First-principles data

According to r2SCAN, of the electrons alone, at long wavelengths, Bi3ScO6 [No. 148] has a refractive index (RI) of 2.333 and a birefringence of 0.107.

According to r2SCAN, of the electrons alone, at long wavelengths, KZnScTe3 [Cmcm] has a refractive index (RI) of 2.675 and a birefringence of 0.639.

At the r2SCAN, of the electrons alone, at long wavelengths level, Ca2WO5 [No. 15] shows a refractive index (RI) of 2.047 and a birefringence of 0.038.

At the r2SCAN, of the electrons alone, at long wavelengths level, Al2VO4(PO4) [No. 1] shows a refractive index (RI) of 1.605 and a birefringence of 0.052.

According to PBEsol, of the electrons alone, KMg2Cd2As3 [No. 115] has a refractive index (RI) of 3.282 and a birefringence of 0.191.

At the r2SCAN, of the electrons alone, at long wavelengths level, KNa2B3O6 [No. 9] shows a refractive index (RI) of 1.533 and a birefringence of 0.104.

According to PBEsol, of the electrons alone, at long wavelengths, Ca2Mg2ZrN4 [No. 166] has a refractive index (RI) of 2.773 and a birefringence of 0.133.

According to r2SCAN, of the electrons alone, at long wavelengths, Cs2W3O9(TeO3) [No. 173] has a refractive index (RI) of 2.023 and a birefringence of 0.159.

According to r2SCAN, of the electrons alone, at long wavelengths, phosphorus pentoxide [No. 161] has a refractive index (RI) of 1.403 and a birefringence of 0.000. When it is measured, the refractive index is 1.47 (hexagonal) and the size of the birefringence is 0.002 (hexagonal).

According to r2SCAN, of the electrons alone, at long wavelengths, magnesium sulfide [No. 186] has a refractive index (RI) of 1.939 and a birefringence of 0.011. As measured, MgS (Fm-3m) has a refractive index of 2.271 (at 589 nm, 298 K).

According to r2SCAN, of the electrons alone, LiBeGe2P [No. 156] has a refractive index (RI) of 3.618 and a birefringence of 0.231.

At the r2SCAN, of the electrons alone level, MoSI [No. 216] shows a refractive index (RI) of 2.915 and a birefringence of 0.000.

At the r2SCAN, of the electrons alone, at long wavelengths level, Pa4N6S [R-3m] shows a refractive index (RI) of 3.213 and a birefringence of 0.106.

At the r2SCAN, of the electrons alone, at long wavelengths level, ScTiTaO6 [No. 7] shows a refractive index (RI) of 2.267 and a birefringence of 0.115.

At the r2SCAN, of the electrons alone, at long wavelengths level, rubidium niobate [No. 160] shows a refractive index (RI) of 2.163 and a birefringence of 0.135.

According to r2SCAN, of the electrons alone, at long wavelengths, ZnAl2O4 spinel [Fd-3m] has a refractive index (RI) of 1.800 and a birefringence of 0.000. Measurements on it find a refractive index of 1.8 (gahnite, at 589 nm, approximate value).

At the r2SCAN, of the electrons alone, at long wavelengths level, Ac2MgZrO6 [P21/c] shows a refractive index (RI) of 2.066 and a birefringence of 0.026.

At the r2SCAN, of the electrons alone, at long wavelengths level, sodium hexafluorohafnate [No. 14] shows a refractive index (RI) of 1.428 and a birefringence of 0.015.

According to r2SCAN, of the electrons alone, at long wavelengths, NaLiZrF6 [No. 162] has a refractive index (RI) of 1.464 and a birefringence of 0.005.

According to r2SCAN, of the electrons alone, BeCN2 [No. 36] has a refractive index (RI) of 2.249 and a birefringence of 0.756.

According to r2SCAN, of the electrons alone, wurtzite ZnS [P63mc] has a refractive index (RI) of 2.319 and a birefringence of 0.023. As measured, ZnS (F-43m) has a refractive index of 2.2653 (at 2000 nm, minimum deviation in a prism). As measured, ZnS (wurtzite, P63mc) has a size of the birefringence of 0.004 (single crystal, at 1400 nm).

At the r2SCAN, of the electrons alone, at long wavelengths level, double perovskite Ca2ScSbO6 shows a refractive index (RI) of 1.972 and a birefringence of 0.013.

According to r2SCAN, of the electrons alone, at long wavelengths, NaLi(NO3)2 [No. 14] has a refractive index (RI) of 1.538 and a birefringence of 0.239.

According to r2SCAN, of the electrons alone, at long wavelengths, KIO3 [P1] has a refractive index (RI) of 1.792 and a birefringence of 0.077. As measured, KIO3 (P1) has a refractive index of 1.828 (triclinic, single crystal, at 500 nm, middle principal value).